Calculations on ordered Ti2Ge0.5Si0.5 (P4/mcc, no. 124) with MACE-MPA-0 (machine-learned potential) yield a bulk modulus K of 150 GPa.
With HSE06 hybrid DFT, we obtain for Hg substituting for Al (3-fold site) in Ga2Al2N3P (R3m) (1 in 8) an energy of substitution of 3.07 eV.
Calculations on SrCdCr2O8 (I-4m2, no. 119) with GGA-PBEsol yield a volume per atom of 14.0 Å3/atom.
Calculations on ordered YSc2In0.5Ga0.5C (I4/mmm, no. 139) with vdW-DF2 (remark: doubtful: differences from other cells or methods may come from unequal k-meshes, smearings or other settings) yield a bulk modulus K of 83 GPa.
With rVV10, we obtain for NbMoS3Se (P1) a near-Fermi-level density of states (DOS, window half-width ≈ 0.4 eV) of 0.595 states/eV per atom.
Calculations on ordered Cd1.5Hg2.5BeSTe4 (Pm, no. 6) with HSE06 hybrid DFT yield a calculated bandgap energy of 0.52 eV.
With GGA-PBEsol, we obtain for GdAlO3 (Imma, no. 74) a calculated largest Eg near the Fermi energy of 3.062 eV and a calculated highest occupied to lowest unoccupied eigenvalue gap of 3.062 eV. As measured, GdAlO3 (Pnma) has an optical gap of 7.08 eV (host exciton energy).
Calculations on an Au dopant on a Zn site in Mg4NiZn (Fmmm, no. 69) (1 in 4) with HSE06 hybrid DFT yield a near-Fermi-level density of states (DOS, window half-width ≈ 0.4 eV) of 0.330 states/eV per atom.
Calculations on the (101) face of cassiterite (SnO2) (10.7 Å film) with TASK yield an electron affinity χ of 5.39 eV. As measured, SnO2 (P42/mnm) has an electron affinity of 4.5 eV.
Calculations on a neutral Pb vacancy (site 2 of 2) in MgPb2SnTe4 (P2/m) (32-atom cell, from the pure elements) with GGA-PBEsol (remark: doubtful) yield an E_form of 1.12 eV.
Calculations on La4AuAg2Ga (R-3m, no. 166) with r2SCAN meta-GGA yield a near-Fermi-level density of states (DOS, window half-width ≈ 0.2 eV) of 0.814 states/eV per atom.
With GGA-PBEsol, we obtain for the (11-20) ordered In0.2Ga0.8P surface (R3m, no. 160) (3.9 Å film) a mean distance to the closest neighbouring atom of 2.309 Å, a vertical distance between the film's topmost and bottommost nuclei of 2.750 Å and a shortest nearest-neighbor distance of 2.283 Å.
With r2SCAN meta-GGA, we obtain for BaPdCuGa (R3m, no. 160) an E_form of -0.49 eV atom⁻¹.
With PET-MAD-S 1.6 (machine-learned potential), we obtain for the (101) surface of Pt4AgCu5 (P4/mmm) (8.1 Å film) a specific surface energy of 1.88 J/m^2.
Calculations on a Sb dopant on a Si site (site 2 of 5) in ordered W0.6Mo0.4Si2 (I4/mmm, no. 139) (10% Sb) with GGA-PBEsol yield a near-Fermi-level density of states (DOS, window half-width ≈ 0.4 eV) of 0.221 states/eV per atom.
With LAK, we obtain for a Mn dopant on a Ti site in spinel MgTi2O4 (25% Mn) a near-Fermi-level density of states (DOS, window half-width ≈ 0.4 eV) of 0.239 states/eV per atom, a spin polarization near EF of 83.70 %, a net μ_spin per cell of 7.003 μ_B and a maximum spin magnetic moment on a single atom of 4.476 μ_B.